| compound | symmetry | system | method | remark | result | experiment |
|---|---|---|---|---|---|---|
| TaNb2N | Cmmm | - | HSE06 | - | formation energy -0.66 eV per atom | - |
| Ta5Fe | P4/mmm | -1.2% (100) biaxial strain | PET-OMat-S (machine-learned potential) | - | volume 16.8 Å³ per atom | - |
| Lu3GaSiGe3O14 | C2/m | - | HSE06 | - | theoretical band gap 3.91 eV | - |
| In2Al2NP3 | Pmm2 | - | PET-OMAD-S (machine-learned potential) | - | volume 19.8 Å³ per atom | - |
| Hf2TaNbGe2 | Immm | - | PBEsol | - | lowest optical phonon at the zone centre (negative if imaginary) 90.71 cm⁻¹ | - |
| SrCaZn2Cl8 | I-4 | under +3.6% shear between [001] and [110] | r2SCAN | - | mean distance to the nearest neighbour 2.387 Å; shortest distance from Ca to its first shell of neighbours 2.842 Å; longest distance from Ca to its first shell of neighbours 3.065 Å | - |
| YLuSi2O7 | C2 | - | sX-LDA | - | theoretical band gap 6.23 eV | - |
| Be3N2 | P63/mmc | +2.4% biaxial strain in the (0001) plane | RS-DDH | - | theoretical smallest direct gap 6.522 eV | Be3N2 (Ia-3): band gap 3.8 eV (film, ellipsometry) |
| Zr2Co2Ag | Immm | -1.5% (001) biaxial strain | EAM (force field) | doubtful: it relaxed to a cell whose proportions differ from the given one's by over 8% | energy relative to the unstrained cell 3.735 meV/atom; mean in-plane stress, positive in tension -2.437 GPa | - |
| Ca4S3Se | P4/mmm | at 0.5 GPa | HSE06 | - | theoretical smallest direct gap 3.220 eV | - |
| InGaP2O8 | C2 | - | HSE06 | - | theoretical band gap 5.67 eV | - |
| Ba2LiMgAu4Zn4 | C2/m | - | HSE06 | - | formation energy -0.50 eV per atom | - |
| Ca2La4Hf2ON | I4/mmm | - | PET-OMat-S (machine-learned potential) | - | shear modulus (Hill average) 32.42 GPa; Young's modulus (Hill average) 81.65 GPa; elastic constant C11 103.5 GPa; elastic constant C12 29.12 GPa; elastic constant C13 37.88 GPa; elastic constant C33 91.77 GPa | - |
| AuAlS2 | P2/c | uniaxial strain ∥ [001]: +2.25% | HSE06 | - | lowest optical phonon at the zone centre (negative if imaginary) 45.75 cm⁻¹ | - |
| Fe5Ir | C2/m | - | MACE-MPA-0 (machine-learned potential) | - | formation energy -0.03 eV per atom | - |
| Fe2Co3Ni | C2/m | - | SOGGA11 | - | volume 11.9 Å³ per atom | - |
| YTi3B8 | P6/mmm | - | PET-OMAD-S (machine-learned potential) | - | bulk modulus 230 GPa | - |
| Pt5Pb3 | Cmmm | - | r2SCAN | - | density of states within about 0.2 eV of the Fermi level 0.491 states/eV per atom | - |
| kesterite Cu2ZnSnSe4 | - | +1% (100) biaxial strain | HSE06 | - | volume 23.6 Å³ per atom | unstrained Cu2ZnSnSe4 (I-42m): volume 22.93 Å³/atom (diffraction) |
| Mo2RhCo | Pmmm | uniaxial strain ∥ [001]: +3.6% | PET-MAD-S 1.6 (machine-learned potential) | without LO-TO splitting | highest zone-center phonon 229 cm⁻¹ | - |
| BaZn2AlGe | Imm2 | - | r2SCAN | - | phonon-limited resistivity at 300 K 29.3 μΩ cm | - |
| spinel Mg2GeO4 | - | +1% (001) biaxial strain | PBEsol | - | theoretical smallest direct gap 3.129 eV | Mg2GeO4 (spinel, Fd-3m): optical gap 5.1 eV (film, spectroscopic ellipsometry) |
| Be2SnGeP4 | I-4 | - | TASK | - | hole mass (harmonic mean over directions) 0.253 m_e | - |
| Co2RuSi2 | I4/mmm | +2% biaxial strain in the (001) plane, other dimensions held | mBEEF | - | density of states within about 0.2 eV of the Fermi level 0.507 states/eV per atom; spin polarisation near the Fermi level -50.83 %; largest spin moment on one atom 1.286 μB; energy relative to the unstrained cell -10.63 meV/atom; mean in-plane stress, positive in tension 5.329 GPa | - |